crystal & space group & case & functional & theoretical minimum vertical band gap [eV] & observed \\
\hline
AlInO3 & P63/mmc & (10-10) surface, 5.6 Å film & optB88-vdW & 1.547 & - \\
galena (PbS) & Fm3̄m & (0 0 1) surface plane, 8.9 Å film & HSE06 hybrid DFT & 1.440 & bulk PbS (rocksalt, Fm-3m): smallest direct gap = 0.41 eV (300 K) \\
theta-Al2O3 & C2/m & (100) surface, 11.6 Å film & rev-vdW-DF2 & 4.471 & bulk Al2O3 (sapphire, R-3c): band gap = 9.0 eV \\
In4AlP2As3 & C2 & (100) surface, 18.7 Å film & PBE0@PBE & 2.114 & - \\
wurtzite GaN & P63mc & (10-10) surface, 11.0 Å film & DFT (PBE) & 1.714 & bulk GaN (P63mc): band gap = 3.5 eV (bulk) \\
InGaAlP₃(0 1 0) & Cm & 8.0 Å film & HSE06@PBE & 2.322 & - \\
SnGe₂S₃(112̄0) & P3m1 & 3.8 Å film & DFT-LDA & 1.396 & - \\
Pb₅Se₃Te₂ & C2/m & - & PW91 & 0.576 & - \\
In₃Ga₂P₃As₂(0 1 0) & Imm2 & 4.0 Å film & r2SCAN meta-GGA & 1.663 & - \\
SnGeSe₂ & P2₁/m & nanosheet, 1 layer & SCAN & 1.341 & - \\
In3AlGaP5 & Cm & - & r2SCAN+rVV10 & 1.627 & - \\
CdI2-type MgI2 & P-3m1 & sheet, 1 layer & r2SCAN meta-GGA & 4.722 & - \\
PtGeSe & Pca21 & - & DFT (PBEsol) & 1.004 & - \\
KCdCl₃ & Pnma & - & HSE06 hybrid DFT & 5.105 & - \\
4H-CdI2 & P63mc & sheet, 1 layer & LDA (VWN) & 2.493 & CdI2 (P63mc): smallest direct gap = 3.8 eV (at an unstated temperature, by optical reflectivity, on a single crystal) \\
SnSb₂Te₄ & R3̄m & nanosheet, 1 layer & HSEsol & 0.980 & - \\